* HfMoS4 [P-6m2]: PBE+D3(BJ) volume 19.2 Å³ per atom
* TiO2(B) [C2/m], at 4 GPa: DFT (PBE) volume 11.9 Å³ per atom [lab value: TiO2 (P42/mnm) at ambient pressure: volume = 10.41 Å³/atom (diffraction)]
* MoHfO<sub>5</sub> [C2/m], -1.6% uniaxial deformation along [100]: DFT (PBE) volume 14.6 Å³ per atom
* HfGeSi<sub>4</sub>N<sub>8</sub> [Pm]: GFN1-xTB (tight binding) volume 12.0 Å³ per atom